Sr2CuGa3 intermetallic (Pmm2) by mBEEF (remark: doubtful: it includes the strain energy of another functional's geometry) -> formation energy per atom -0.41 eV/atom
CsInSe (cesium indium selenide) (C2/m) by rMS-RPBEl -> formation energy per atom -0.70 eV/atom
B3N2P (I-4m2) by GW (G₀W₀@PBE) -> theoretical energy gap 2.16 eV
Ni4AlAs3 (P-6m2) by HSE06 -> theoretical energy gap 0.00 eV
TaPt5 intermetallic (Cmmm) by PBEsol -> formation energy per atom -0.54 eV/atom
Ti2MnFeRu4 intermetallic (I4/mmm) by PBEsol -> formation energy per atom -0.30 eV/atom
half-Heusler TiPtGe, +3% biaxial strain in the (110) plane, other dimensions held by r²SCAN -> energy relative to the unstrained structure 35.00 meV atom⁻¹, avg. in-plane stress (+ = tension) 9.920 GPa
Al3GaN4 (aluminum gallium nitride) (Amm2) by HSE06 -> theoretical energy gap 4.55 eV; vs observed: Al3GaN4 (alloy, P63mc): band gap = 5.2 eV (film, doped, 295 K, photoluminescence)